r²SCAN run on NaLi₂AgSr₂S₄ [Cm, monoclinic] finished: mean electronic relative permittivity = 4.387, long-wavelength refractive index (mean over directions) = 2.095
r2SCAN+D3(BJ)-ATM run on InSbF6 [C2/m] finished: mean electronic relative permittivity = 2.593, long-wavelength refractive index (mean over directions) = 1.610
GGA-PBEsol run on Cs₂RbTlPd₂S₄ [Cm, monoclinic], applied [001]–[010] shear of +2.25% (remark: doubtful) finished: mean electronic relative permittivity = 7.449, long-wavelength refractive index (mean over directions) = 2.729
GGA-PBEsol run on Al2STeSe [Cc] finished: mean electronic relative permittivity = 6.443, long-wavelength refractive index (mean over directions) = 2.538
GGA-PBEsol run on cadmium telluride (CdTe) [R3m, rhombohedral] (remark: doubtful) finished: mean electronic relative permittivity = 8.844, long-wavelength refractive index (mean over directions) = 2.974; vs observed: CdTe (F-43m): electronic permittivity = 7.1, refractive index = 2.7 (mid-IR optics)
GGA-PBEsol run on ordered Ba₁.₅Sr₀.₅MgP₂ [Cm, monoclinic] (remark: doubtful) finished: mean electronic relative permittivity = 8.738, long-wavelength refractive index (mean over directions) = 2.956
r²SCAN run on La₂GeCN₄F₂ [C2/m, monoclinic] finished: mean electronic relative permittivity = 4.423, long-wavelength refractive index (mean over directions) = 2.103
SG4 run on YMg₂SbO₆ [R3, rhombohedral], same cell size and shape as YCd₂SbO₆ finished: mean electronic relative permittivity = 3.952, long-wavelength refractive index (mean over directions) = 1.988, birefringence (extraordinary less ordinary index) = -0.039
GGA-PBEsol run on ordered In₀.₄Ga₀.₂Al₀.₄As [I4̄m2, tetragonal], same cell size and shape as In₂GaAl₂P₅ (remark: doubtful) finished: mean electronic relative permittivity = 11.02, long-wavelength refractive index (mean over directions) = 3.320
GGA-PBEsol run on ordered CuIn₀.₅Ga₀.₅O₂ [Pnnm, orthorhombic] (remark: doubtful) finished: mean electronic relative permittivity = 5.799, mean lattice thermal conductivity at 300 K = 13.19 W/(m K), mean lattice thermal conductivity at 300 K with a single isotope of each element = 13.38 W/(m K), long-wavelength refractive index (mean over directions) = 2.408
r²SCAN run on SrScTe₃ [C2/m, monoclinic] finished: mean electronic relative permittivity = 8.274, long-wavelength refractive index (mean over directions) = 2.877
r²SCAN run on Zn6S2TeSe3 [P1] finished: mean electronic relative permittivity = 6.372, long-wavelength refractive index (mean over directions) = 2.524
r²SCAN run on ordered Cs₀.₅Rb₀.₅H₂N [Pm, monoclinic], +3% isotropic strain within the (001) plane finished: mean electronic relative permittivity = 2.612, long-wavelength refractive index (mean over directions) = 1.616
GGA-PBEsol run on magnesium boron nitride (Mg₃BN₃) [P6₃/mmc, hexagonal], uniaxial strain ∥ [11̄00]: +1.5% (remark: doubtful) finished: mean electronic relative permittivity = 4.240, long-wavelength refractive index (mean over directions) = 2.059
HLE16 run on sodium cadmium phosphate (NaCdPO₄) [I4̄, tetragonal], -1.5% isotropic strain within the (100) plane finished: mean electronic relative permittivity = 2.164, long-wavelength refractive index (mean over directions) = 1.471
GGA-PBEsol run on KClF₆ [R3̄, rhombohedral] finished: mean electronic relative permittivity = 2.445, long-wavelength refractive index (mean over directions) = 1.564, birefringence (extraordinary less ordinary index) = 0.040
GGA-PBEsol run on Ag₃AlGa₂O₆ [C2/m, monoclinic], uniaxial strain ∥ [001]: +2% (remark: doubtful) finished: mean electronic relative permittivity = 6.245, long-wavelength refractive index (mean over directions) = 2.499
GGA-PBEsol run on ordered Mg₀.₅Zn₁.₅SiO₄ [Cm, monoclinic] finished: mean electronic relative permittivity = 4.112, long-wavelength refractive index (mean over directions) = 2.028
r2SCAN+D3(BJ) run on lutetium pyrosilicate (Lu₂Si₂O₇) [P2₁/c, monoclinic] finished: mean electronic relative permittivity = 3.133, long-wavelength refractive index (mean over directions) = 1.770; vs observed: Lu2Si2O7 (C2/m): refractive index = 1.74 (Ce-doped)
N12 run on MgTlBiCl₆ [P312, trigonal], -2.4% isotropic strain within the (112̄0) plane finished: mean electronic relative permittivity = 3.346, long-wavelength refractive index (mean over directions) = 1.829
r²SCAN run on SiGeO4 [C2/c] finished: mean electronic relative permittivity = 2.724, long-wavelength refractive index (mean over directions) = 1.650
r²SCAN run on ordered Cs₀.₅Rb₁.₅PdH₄ [P4̄, tetragonal] finished: mean electronic relative permittivity = 2.727, long-wavelength refractive index (mean over directions) = 1.651, birefringence (extraordinary less ordinary index) = 0.021
GGA-PBEsol run on ordered FrRb₃Te₁.₅Se₀.₅ [Fmm2, orthorhombic] finished: mean electronic relative permittivity = 3.655, long-wavelength refractive index (mean over directions) = 1.912
BLYP run on CsRbCa2Bi2 [P4mm] (remark: doubtful) finished: mean electronic relative permittivity = 6.889, long-wavelength refractive index (mean over directions) = 2.625